Computed values

Within optB86b-vdW, orthorhombic Sc2HfNiCu2Al3 (Amm2, no. 38) is found to have a calculated bandgap of 0.00 eV.
Within HSE, the (110) surface plane of cubic TiRhAs (F-43m, no. 216) (thickness t = 10.3 Å) is found to have a calculated bandgap of 0.55 eV.
The (001) surface plane of monoclinic LiBeN (P2_1/c, no. 14) (thickness t = 9.4 Å) was studied in r²SCAN, where its calculated bandgap equals 1.99 eV.
The (100) surface plane of tetragonal BaPdP (I4_1md, no. 109) (thickness t = 6.6 Å) was studied in HSE, where its calculated bandgap equals 0.00 eV.
Within GGA-PBEsol, the (110) surface plane of tetragonal IrNi5Zn4 (P4/mmm, no. 123) (thickness t = 5.6 Å) is found to have a calculated bandgap of 0.00 eV.
Within HISS+SOC, the (100) surface plane of tetragonal Al5P4Sb (I-4, no. 82) (thickness t = 17.7 Å) is found to have a calculated bandgap of 1.45 eV.
The (100) surface plane of tetragonal SrCa2Pd2 (P4/mbm, no. 127) (thickness t = 7.9 Å) was studied in HSE, where its calculated bandgap equals 0.00 eV.
Within HSE, the (11-20) surface plane of trigonal Co2BiO6 (P-31m, no. 162) (thickness t = 9.7 Å) (remark: doubtful) is found to have a calculated bandgap of 0.40 eV.
A freestanding sheet of monoclinic HfNb2Te6 (C2/m, no. 12) (1-layer) was studied in r2SCAN+D3(BJ), where its calculated bandgap equals 0.00 eV.
The (11-20) surface plane of rhombohedral Cd4ZnS4Te (R3m, no. 160) (thickness t = 4.1 Å) was studied in r2SCAN+D3(BJ), where its calculated bandgap equals 2.58 eV.
Within rev-vdW-DF2, a freestanding sheet of monoclinic PtNiS4 (P2/m, no. 10) (1-layer) is found to have a calculated bandgap of 0.67 eV.
tetragonal TaTiNb4Ge4 (P4/m, no. 83) was studied in r2SCAN+rVV10, where its calculated bandgap equals 0.00 eV.
The (11-20) surface of BaNi2Si (R-3m) (12.0 Å film) was studied in HISS, where its calculated bandgap equals 0.00 eV.
rhombohedral ZrAuCuNi3 (R3m, no. 160) was studied in GGA-PBEsol, where its calculated bandgap equals 0.00 eV.
Within LDA, the (110) surface plane of cubic CrIrGa2 (Fm-3m, no. 225) (thickness t = 8.5 Å) is found to have a calculated bandgap of 0.00 eV.
tungsten was studied in HSE, where its calculated bandgap equals 0.00 eV. Measurements on it find a band gap of 0 eV (a metal, no gap).
The (001) surface of WIr3 (Pmmn) (9.6 Å film) was studied in HSE, where its calculated bandgap equals 0.00 eV.
The (100) surface plane of monoclinic Nb3Rh7 (C2/m, no. 12) (thickness t = 13.7 Å) was studied in HSE, where its calculated bandgap equals 0.00 eV.
Within GGA-PBEsol, rhombohedral YRuCo2Ga4 (R-3m, no. 166) is found to have a calculated bandgap of 0.00 eV.
The (110) surface plane of tetragonal Y5CuTe4 (I4/m, no. 87) (thickness t = 20.1 Å) was studied in LDA, where its calculated bandgap equals 0.00 eV.
The (001) surface plane of orthorhombic MgY6Ru5 (Immm, no. 71) (thickness t = 21.6 Å) was studied in rev-vdW-DF2, where its calculated bandgap equals 0.00 eV.
A slab model of the (001) surface of ScPdGa (~8 Å thick, outermost Ga replaced by Si) was studied in HSE, where its calculated bandgap equals 0.00 eV.
Within HSE, Sr3HfRu2O9 (P-3m1) is found to have a calculated bandgap of 0.00 eV.
The (11-20) surface of Ti2GaN (R3m) (7.4 Å film) was studied in HISS, where its calculated bandgap equals 0.00 eV.
A slab model of the (11-20) surface of Rb4BeP2 (thickness ≈ 9 Å, indices referred to the ordered cell, Mg substituted for the outermost Be) was studied in HSE, where its calculated bandgap equals 0.82 eV.
The (010) surface plane of monoclinic iridium monosilicide (P2_1/c, no. 14) (thickness t = 15.9 Å) was studied in HSE, where its calculated bandgap equals 0.00 eV.
trigonal AlSiO3 (P-31m, no. 162) was studied in HSE, where its calculated bandgap equals 5.19 eV.
The (001) surface plane of tetragonal Sr5Se4Te (I4/m, no. 87) (thickness t = 9.4 Å) was studied in r²SCAN, where its calculated bandgap equals 2.66 eV.
Within HSE, the (010) surface plane of monoclinic Ba3In4Ge2 (C2/m, no. 12) (thickness t = 9.5 Å) is found to have a calculated bandgap of 0.00 eV.
cubic Ca3InO (Pm-3m, no. 221) was studied in HSE, where its calculated bandgap equals 0.00 eV.
The (100) surface plane of orthorhombic SrAgZn2In (Imm2, no. 44) (thickness t = 8.6 Å) was studied in BEEF-vdW, where its calculated bandgap equals 0.00 eV.
Within HSE, the (001) surface plane of monoclinic SnGe5 (P2_1/m, no. 11) (hydrogen-terminated film, 10.1 Å thick) is found to have a calculated bandgap of 0.58 eV.